| Compound | Space group | Case | Functional | Remark | Result | lab value |
|---|---|---|---|---|---|---|
| Cd7STe6 | I-4m2, tetragonal | - | mBEEF | - | theoretical smallest direct gap 1.106 eV | - |
| Na2AgP | Cmcm | - | HSE | - | theoretical smallest direct gap 1.315 eV | - |
| C6H10O3 | P3_2, trigonal | at 2 GPa | DD-r²SCANH | - | theoretical smallest direct gap 8.611 eV | - |
| tetragonal scheelite BiVO4 | I41/a | +1.6% biaxial strain in the (001) plane | r²SCAN+SOC | - | theoretical smallest direct gap 2.375 eV | - |
| Pb2Li2STeF2 | P4mm | on the lattice of Ba2Li2STeF2 | B3LYP | - | theoretical smallest direct gap 2.279 eV; median energy of the optical transitions 5.416 eV | - |
| Rb4BeAsP | R3m, rhombohedral | in the Cs4BeAsP lattice | HSE | - | theoretical smallest direct gap 1.204 eV; hole mass (harmonic mean over directions) 2.156 m_e | - |
| HfTi3Si2C6 | P3m1, trigonal | - | r²SCAN | - | theoretical smallest direct gap 1.114 eV | - |
| SrZrSe3 | Pnma, orthorhombic | +0.5% strain applied along the [001] axis | HSE | - | theoretical smallest direct gap 0.898 eV | - |
| HfGeO4 | I41/a | +4.5% shear strain between [110] and [001] | HSE | - | theoretical smallest direct gap 6.365 eV; energy relative to the unstrained cell 5.145 meV/atom; shear stress 3.812 GPa | - |
| Ba2Mg3Sb2O2 | I4/mmm | - | GGA-PBEsol | - | theoretical smallest direct gap 0.992 eV | - |
| C2Cl4N3As | Cmcm | on the lattice of C2Cl4N3P | LDA | - | theoretical smallest direct gap 2.548 eV | - |
| InBAl2N4 | P3m1, trigonal | - | LDA | - | theoretical smallest direct gap 1.280 eV | - |
| CsSrH3 | Pm-3m, cubic | -1% strain applied along the [001] axis | HSE06@PBE | - | theoretical smallest direct gap 3.773 eV | - |
| C4H9Cl2F3O3PSeSb | P21/c | - | vdW-DF-cx | - | theoretical smallest direct gap 3.314 eV | - |
| Mg3Sn4GeO8 | Pm, monoclinic | at 6 GPa | rev-vdW-DF2 | - | theoretical smallest direct gap 0.647 eV | - |
| Ge3As2Sb | C2/m, monoclinic | biaxially strained by +3% in the (001) plane, cell otherwise fixed | HSE06+D3 | - | theoretical smallest direct gap 0.667 eV; energy relative to the unstrained cell 13.39 meV/atom; mean in-plane stress, positive in tension 2.699 GPa | - |
| MgHg2ZnTe4 | P-4m2, tetragonal | - | rVV10 | - | theoretical smallest direct gap 0.175 eV | - |
| Ga2AlN2P | Imm2, orthorhombic | (010) biaxial strain, ε = -0.5% | LDA | doubtful: the gap is so narrow that the bands may be crossed or inverted | theoretical smallest direct gap 0.261 eV | - |
| Cu2GeS3 | Imm2, orthorhombic | - | HSE | doubtful | theoretical smallest direct gap 0.702 eV | Cu2GeS3 (Cc): band gap = 1.59 eV (exciton photoluminescence) |
| SnPtS4 | C2/m, monoclinic | in the SnPtSe4 lattice | SCAN+rVV10 | - | theoretical smallest direct gap 1.743 eV | - |
| B4SbAsP2 | Pm | +3% shear strain between [010] and [001] | M06-2X | - | theoretical smallest direct gap 3.454 eV | - |
| InGaAl4Sb4P2 | Cm, monoclinic | - | B3PW91 | - | theoretical smallest direct gap 1.175 eV; median energy of the optical transitions 4.875 eV | - |
| C4H4O2 | P2_1, monoclinic | at 1.5 GPa | HSE06+D3 | - | theoretical smallest direct gap 4.899 eV | - |
| Cs4KCuO2Te | P4/mmm, tetragonal | in the Cs4KCuO2Se lattice | HSE | - | theoretical smallest direct gap 2.118 eV | - |
| ZnHg2S3 | Cc, monoclinic | - | r²SCAN0 | - | theoretical smallest direct gap 1.978 eV; median energy of the optical transitions 6.770 eV | - |
| Mg2ZrTiNi4Bi4 | I-4 | - | HSE | - | theoretical smallest direct gap 0.444 eV | - |
| antipolar orthorhombic ZrO2 | - | (001) biaxial strain, ε = -0.8% | r²SCANh | - | theoretical smallest direct gap 5.300 eV | unstrained ZrO2 (monoclinic, P21/c): smallest direct gap = 5.3 eV (electron energy loss spectroscopy) |
| Sn3P4 | P-43m | - | HSE | - | theoretical smallest direct gap 1.571 eV; hole mass (harmonic mean over directions) 0.395 m_e | - |
| Cs2ZrI3Cl3 | Fmm2, orthorhombic | - | GW (G0W0 from HSE06) | - | theoretical smallest direct gap 4.384 eV | - |
| W4SeTe7 | P3m1 | - | HSE | - | theoretical smallest direct gap 0.892 eV | - |
| MgC2 | P42/mnm | +1.5% biaxial strain in the (110) plane | GW (G0W0 from r²SCAN) | - | theoretical smallest direct gap 5.126 eV | - |
| Cs2InSb | P2_1/m, monoclinic | - | GGA-PBEsol | - | theoretical smallest direct gap 0.291 eV | - |